First-principles data

With r²SCAN, we obtain for Ce2Mn3Cu9As7 (space group P-6, hexagonal) a magnetization M of 0.00 μ_B/atom. Calculations on MnGe (space group P2_13, cubic) with r²SCAN yield a magnetization M of 0.00 μ_B/atom. Measurements on it find a saturation moment per atom of 1 μB (cubic B20 (FeSi type), ceramic, high-field magnetisation). Calculations on CrVO4-type VPO4 with r²SCAN+U yield a magnetization M of 0.00 μ_B/atom. Calculations on SrGaGe (space group P6_3/mmc, hexagonal) with r²SCAN yield a magnetization M of 0.00 μ_B/atom. Calculations on Pb3CdSe4 (space group R-3m, rhombohedral) with r²SCAN+rVV10 yield a magnetization M of 0.00 μ_B/atom. Calculations on Al2SiSe (space group I-42d, tetragonal) with r²SCAN+rVV10 yield a magnetization M of 0.00 μ_B/atom. Calculations on hexagonal Mn3Ga with r²SCAN yield a magnetization M of 0.96 μ_B/atom. When it is measured, the saturation moment per atom is 0.015 μB (Ni3Sn type (D0_19), 0 K, from saturation magnetization). With r²SCAN, we obtain for Li2B12H12 (space group Fm-3) a magnetization M of 0.00 μ_B/atom.